Computed values

DFT (r2SCAN) predicts that Hf₂GeSi (space group P2₁/m, monoclinic) has a DOS at EF with SOC of 0.15 per eV per atom.
When SrTe (Fm-3m) is measured, the smallest direct gap is 3.6 eV (optical spectroscopy). r²SCAN+rVV10 predicts that B2 SrTe has a calculated direct band gap with SOC of 0.82 eV.
DFT (r2SCAN) gives Zn₃Au₉Sr₂ (space group C222, orthorhombic) a ⟨q_Bader⟩(Sr) of 1.45 e, a ⟨q_Bader⟩(Au) of -0.50 e and a ⟨q_Bader⟩(Zn) of 0.54 e.
DFT (r2SCAN) gives PuY₆O₁₂ (space group R-3, rhombohedral) a density-of-states mass of conduction electrons of 15 m_e, an electron effective density of states (Nc) at 300 K of 1.5e+21 per cm³, a separation between the lowest conduction band and the next one of the same spin of 0.00 eV, an absolute energy difference between the majority- and minority-spin conduction band edges of 0.61 eV, a hole mass of 19 m_e and a DOS effective mass m*_DOS (holes) of 9.7 m_e.
DFT (r2SCAN) gives Zr8CoNi2 (space group I4/mmm) a mean Zr Bader volume of 19.3 Å³, a mean Co Bader volume of 24.1 Å³ and a mean Ni Bader volume of 19.1 Å³.
r²SCAN+rVV10 gives La₄Ba₃Te₈ (space group C2/m, monoclinic) a product of resistivity and electron mean free path along the least favourable axis of 47.4 ×10⁻¹⁶ Ω m².
r²SCAN+rVV10 predicts that KBa4Cl10 (space group C2/m) has a net spin moment of 0.1 μB per atom.
DFT (r2SCAN) predicts that Al₄InS₇ (space group Pmn2₁, orthorhombic) has a ⟨q_Bader⟩(In) of 1.04 e, a ⟨q_Bader⟩(Al) of 2.35 e and a ⟨q_Bader⟩(S) of -1.49 e.